Mg1 Rh3 in Imm2, orthorhombic was studied in r²SCAN, where its plasma frequency equals 5.51 eV, its rms Fermi velocity equals 5.29 ×10⁵ m/s, its resistivity times mean free path equals 9.16 ×10⁻¹⁶ Ω m², its lowest plasma frequency equals 3.65 eV, its highest plasma frequency equals 7.09 eV and its resistivity times mean free path along best axis equals 5.87 ×10⁻¹⁶ Ω m².
Within r²SCAN+U+rVV10, MnIn5I7 in Cm is found to have a magnetisation of 0.11 T.
Within r²SCAN+SOC, AgCuHgGeS4 in I-4 is found to have a valence spin splitting of 0.00 meV, a valence spin splitting coefficient α of 0.07 eV Å, a conduction spin splitting of 0.00 meV and a conduction spin splitting coefficient α of 0.16 eV Å.
Within r²SCAN, Cd1 Cu2 Pr2 in C2/m, monoclinic is found to have an interband ε2 (3 eV) of 11 and an interband ε2 (5 eV) of 6.1.
Within r²SCAN, Ba2CmIrO6 in Fm-3m is found to have a formation energy with spin-orbit coupling of -2.543 eV/atom and a states at Fermi level with spin-orbit coupling of 0.33 per eV per atom.
Bi4 Te1 Y5 in I4/m, tetragonal was studied in r²SCAN+rVV10, where its permittivity at 633 nm (ε1) equals 12 and its permittivity at 633 nm (ε2) equals 11.
Within r²SCAN, Bi2 Br1 Lu1 O4 in P4/mmm, tetragonal is found to have a bulk over shear modulus of 1.77, a longitudinal sound speed of 3.88 km/s, a transverse sound speed of 2.20 km/s, a mean sound speed of 2.45 km/s, a Debye temperature of 283 K and a minimum lattice thermal conductivity of 0.70 W/(m K).
In experiments on C4H10CuN12 (P21/c), the volume is 8.77 Å³/atom (90 K, diffraction). Within r²SCAN+rVV10, C4H10CuN12 in P21/c is found to have a volume of 8.5 Å³ per atom.
Ca(PF6)2 in P-4m2 was studied in r²SCAN+rVV10, where its gap slope with pressure equals 49.7 meV/GPa, its theoretical gap slope with log volume equals -0.99 eV, its theoretical least direct gap slope with log volume equals -0.94 eV and its hydrostatic bulk modulus equals 19.9 GPa.
Within r²SCAN+U shifted to the HSE06 gap, Mg2CrTaO6 in P21/m is found to have an onset of direct absorption at 1 per μm of 4.60 eV, a theoretical onset above band gap of 0.66 eV, an onset of direct absorption at 10 per μm of 4.80 eV, a direct absorption at 589 nm of 0.00 per μm and an efficiency of an ideal solar cell 0.5 μm thick by direct absorption of 0.0 %.
Sm-type Ho was studied in r²SCAN, where its nearest neighbours (Ho–Ho) equals 3.51 Å.
Within r²SCAN, HfPtSi2 in Cmcm is found to have a plasma frequency of 3.36 eV, a rms Fermi velocity of 6.70 ×10⁵ m/s, a resistivity times mean free path of 31.2 ×10⁻¹⁶ Ω m², a lowest plasma frequency of 2.63 eV, a highest plasma frequency of 3.76 eV and a resistivity times mean free path along best axis of 24.9 ×10⁻¹⁶ Ω m².
Cl6 Cu1 S2 in P-1, triclinic was studied in r²SCAN+rVV10 shifted to the HSE06 gap, where its refractive index at 589 nm (at 19° from a) equals 2.07, its refractive index at 589 nm (at 19° from b) equals 2.79 and its refractive index at 589 nm (nearly perpendicular to the ab plane) equals 3.20.
Cu2 Ir1 Y8 in C2/m, monoclinic was studied in r²SCAN, where its nearest neighbours (Y–Cu) equals 2.73 Å and its nearest neighbours (Y–Ir) equals 2.89 Å.
Within r²SCAN+rVV10, Cs1 Cu1 La2 Se3 Te1 in Cmcm, orthorhombic is found to have a band centre from the valence band top (filled shells, Cu 3d) of -1.45 eV, an electrons per atom (filled shells, Te 5s) of 1.7, a band centre from the valence band top (filled shells, Te 5s) of -10.15 eV, an electrons per atom (filled shells, Te 5p) of 4.7, a band centre from the valence band top (filled shells, Te 5p) of -1.68 eV and an electrons per atom (filled shells, Se 4p) of 4.8.
Ga1 Nb1 Ru1 in P6₃/mmc, hexagonal was studied in r²SCAN, where its permittivity at 633 nm (ε1) equals -2.0 and its permittivity at 633 nm (ε2) equals 26.
Within r²SCAN, As2 K1 Rh1 Ru1 in I-4m2, tetragonal is found to have a states at the Fermi level per eV per atom of its element (Ru 4d) of 0.48, a states at the Fermi level per eV per atom of its element (Rh 4d) of 0.29, a states at the Fermi level per eV per atom of its element (As 4s) of 0.017 and a states at the Fermi level per eV per atom of its element (As 4p) of 0.23.
AuSe6Br2 in P-1 was studied in r²SCAN+rVV10, where its volume equals 27.1 Å³ per atom.
C2 F1 K1 O4 Sn1 in P2₁/c, monoclinic was studied in r²SCAN+rVV10, where its field gradient Vzz (K) equals 1.97 ×10²¹ V/m², its field gradient's asymmetry (K) equals 0.64, its quadrupole coupling size (K) equals 2.88 MHz, its highest NQR line (K) equals 1.53 MHz, its field gradient Vzz (Sn) equals -24.9 ×10²¹ V/m² and its field gradient's asymmetry (Sn) equals 0.34.
Al1 Ba1 Ge1 Zn2 in Imm2, orthorhombic was studied in r²SCAN, where its bulk modulus equals 56 GPa.
Ca2AgF6 in P-1 was studied in HSE, where its sizes of the largest moments within atomic spheres (Ag) equals 0.64 μB.
Hf6 Pd1 Sb2 in P-62m, hexagonal was studied in r²SCAN, where its volume equals 21.1 Å³ per atom.
Within r²SCAN, Ba1 Mg2 N2 in I4/mmm, tetragonal is found to have a field gradient Vzz (Ba) of -1.97 ×10²¹ V/m², a field gradient's asymmetry (Ba) of 0.00, a quadrupole coupling size (Ba) of 11.3 MHz, a highest NQR line (Ba) of 5.63 MHz, a field gradient Vzz (Mg) of 1.53 ×10²¹ V/m² and a field gradient's asymmetry (Mg) of 0.00.
F6 Pb1 Rb1 Rh1 in Imma, orthorhombic was studied in r²SCAN shifted to the HSE06 gap, where its refractive index at 589 nm (along a) equals 1.73, its refractive index at 589 nm (along b) equals 1.68 and its refractive index at 589 nm (along c) equals 1.68.